1. Ag6AsNO8 [P23, cubic]: SevenNet-0 (machine-learned potential) volume 14.4 Å³ per atom
2. Al3GaSb4 [P-43m, cubic]: PBE+D4 volume 29.1 Å³ per atom
3. Cs2Pb2Br3Cl3 [Fmmm]: r2SCAN volume 39.1 Å³ per atom
4. PbSb2O6-type SrSb2O6 [P-31m, trigonal]: PBE volume 15.1 Å³ per atom [expt.: volume 14.35 Å³/atom (294 K, diffraction)]
5. InAl2GaO6 [R3, rhombohedral]: PBE volume 10.0 Å³ per atom
6. PbSnSTe [Pmmn]: r2SCAN volume 29.5 Å³ per atom
7. LaSb2 [Cmce, orthorhombic]: PBE volume 31.0 Å³ per atom
8. Ru2RhNiAl4 [Cmmm]: PET-OMat-S (machine-learned potential) volume 13.2 Å³ per atom
9. MnP-type IrSi: PET-MAD-S 1.6 (machine-learned potential) volume 14.4 Å³ per atom [expt.: volume 13.99 Å³/atom (diffraction)]
10. cryolite-type Na3ScCl6: PBE volume 24.6 Å³ per atom
11. BiSbTe3 [P21/m, monoclinic]: CHGNet 0.3.0+D3(BJ) (machine-learned potential) volume 32.6 Å³ per atom
12. IrPd [R-3m, rhombohedral]: PET-OMat-S (machine-learned potential) volume 14.8 Å³ per atom
13. hawleyite (CdS): PET-MAD-S 1.6 (machine-learned potential) volume 25.4 Å³ per atom [expt.: volume 24.81 Å³/atom (diffraction)]
14. SiGeC4N8 [P-43m, cubic]: PBE volume 22.4 Å³ per atom
15. zinc blende GaP: PBEsol+D3(BJ) volume 19.9 Å³ per atom [expt.: volume 20.24 Å³/atom (diffraction)]
16. In2Ga4PSb4As [Pm]: LDA volume 27.2 Å³ per atom
17. V2MoO8 [P2, monoclinic]: PBEsol (remark: doubtful: it relaxed to a cell whose proportions differ from the given one's by over 8%) volume 12.9 Å³ per atom [expt.: V2MoO8 (Cmm2): volume 13.18 Å³/atom (diffraction)]
18. Au2As3 [C2/m, monoclinic]: r2SCAN volume 22.5 Å³ per atom
19. MgZn [C2/m]: PET-MAD-S 1.6 (machine-learned potential) volume 17.6 Å³ per atom
20. VCr2Se2Te4 [C2/m, monoclinic]: rVV10 volume 24.8 Å³ per atom
21. In4AlP2As3 [Cm, monoclinic]: PBEsol volume 25.9 Å³ per atom
22. cubic perovskite SrTiO3: LAK volume 12.2 Å³ per atom [expt.: volume 11.91 Å³/atom (diffraction)]
23. RhNiAl2 [P4/mmm]: PET-OMat-S (machine-learned potential) volume 12.8 Å³ per atom
24. NbWSi4 [C2/m, monoclinic]: PBE volume 14.2 Å³ per atom